B3PW91 run on RuGa2 intermetallic [No. 70], +1% biaxial strain in the (001) plane finished: calculated E_gap = 1.03 eV [observed: unstrained RuGa2 (Fddd): band gap = 0.36 eV (polycrystal, 95% dense, Arrhenius fit of resistivity above 500 K)]